Simulation summary

the neptunium selenide Np3Se5 in Pnma, No. 62 was studied in r2SCAN meta-GGA, where its volume equals 25.7 A^3/atom. In the lab, it shows a volume of 24.87 Å³/atom (100 K, diffraction).
SrY2InO in P4/mmm was studied in r2SCAN meta-GGA, where its volume equals 23.5 A^3/atom.